Within GGA-PBEsol, HfZrN$_2$ in P4/mmm, no. 123 ((001) in-plane biaxial strain of +0.8%) is found to have an average volume per atom of 11.7 Å^3/atom. When unstrained Rh2Sn (Pnma) is measured, the volume is 15.94 Å³/atom (diffraction). Within PET-OMat-S (machine-learned potential), Rh$_2$Sn in Pnma, no. 62 (+1% [010] uniaxial strain) is found to have an average volume per atom of 16.2 Å^3/atom.